Computed values

We ran r2SCAN on ScZr4Cd (Cmmm) (remark: doubtful: it relaxed to a cell whose proportions differ from the given one's by over 8%) and found that its ΔEf is -0.06 eV per atom.

We ran SevenNet-l3i5 (machine-learned potential) on Hf2 Rh1 Ti3 (#166) (remark: without LO-TO splitting) and found that its ω_max(Γ) is 258 cm^-1.

When Ba2 Cl6 Sr1 (#189) is calculated with r2SCAN, the directionally averaged hole effective mass (harmonic mean) is 1.283 m_e.

We ran AK13 on Be1 Te3 Zn2 (#156) and found that its calculated VBM–CBM gap is 2.69 eV.

We ran HSE06 on spinel nickel orthogermanate (+2% biaxial strain in the (001) plane) and found that its lowest ω_opt(Γ) (< 0 if imaginary) is 150.0 cm^-1.

We ran SG4 on Ge1 Lu2 Ni2 Si1 (#187) (on the lattice of La2Ni2GeSi) and found that its density of states N(E) averaged over approximately EF ± 0.2 eV is 0.840 states/eV per atom.

We ran evGW0@r²SCAN on Ga2S3 (Imm2) (-0.5% biaxial strain in the (001) plane) and found that its calculated minimum direct band gap is 3.371 eV. As measured, unstrained Ga2S3 (Cc) has a band gap of 3.2 eV.

When Pt2 S1 Se1 (#69) (-2.25% uniaxial strain along [100]) is calculated with PET-OMAD-S (machine-learned potential) (remark: without LO-TO splitting), the ω_max(Γ) is 397 cm^-1.

When γ′-gallium monoselenide (at 3 GPa) is calculated with GLLB-SC, the calculated VBM–CBM gap is 1.46 eV. As measured, GaSe (phase not stated) at ambient pressure has a band gap of 2.02 eV (298 K).

We ran BEEF-vdW on Hf4 Pt1 S6 Se4 (#156) and found that its ΔEf is -1.29 eV per atom.

We ran r2SCAN on Sn2PbSi (P3m1) and found that its density of states N(E) averaged over approximately EF ± 0.2 eV is 0.170 states/eV per atom.

We ran PBEsol on A15 niobium-three-tin (-0.8% uniaxial strain along [001]) and found that its atomic volume is 18.2 Å3/atom. As measured, unstrained Nb3Sn (Pm-3n) has a volume of 18.64 Å³/atom (diffraction).